[r2SCAN+D3(BJ)] monoclinic C14H4S12 (P2_1), -2.4% uniaxial strain along [100]: calculated smallest direct gap = 1.357 eV
[HSE06] tetragonal Pb2GeSiP4 (I-4): calculated smallest direct gap = 0.752 eV
[DD-PBE0] tetragonal K2CaCl4 (I4/mmm): calculated smallest direct gap = 8.232 eV
[WC] orthorhombic Cd3CaO4 (Cmmm), +1% biaxial strain in the (001) plane (remark: doubtful: the gap is so narrow that the bands may be crossed or inverted): calculated smallest direct gap = 0.140 eV
[DD-RSH-CAM] N (R-3c), +1.2% shear strain between [1-100] and [11-20]: calculated smallest direct gap = 15.02 eV; vs experiment: N2 (Pa-3): optical gap 8.5 eV (film, 6 K, VUV absorption)
[HSE06] tetragonal Cs2TeCl4Br2 (I4/mmm): calculated smallest direct gap = 3.389 eV
[rev-vdW-DF2] orthorhombic PbH3F (Pnma): calculated smallest direct gap = 4.170 eV
[HSE06] hexagonal ZnS (P6_3mc), at 5 GPa: calculated smallest direct gap = 3.607 eV; vs experiment: ZnS (zincblende, F-43m) at ambient pressure: band gap 3.8 eV (direct)
[HSEsol] tetragonal Cd2OSe (P4/nmm): calculated smallest direct gap = 0.819 eV
[MS1] monoclinic Cu2GeS3, -3% biaxial strain in the (100) plane, other dimensions held: calculated smallest direct gap = 0.751 eV; vs experiment: unstrained Cu2GeS3 (Cc): band gap 1.59 eV (exciton photoluminescence)
[HSE06+D3(BJ)] rhombohedral MgTe (R-3m): calculated smallest direct gap = 2.893 eV, hole mass (harmonic mean over directions) = 0.375 m_e; vs experiment: MgTe (zincblende, F-43m): band gap 3.4 eV (direct, low temperature)
[DSH] rhombohedral Cd2HfTiO6 (R3): calculated smallest direct gap = 5.508 eV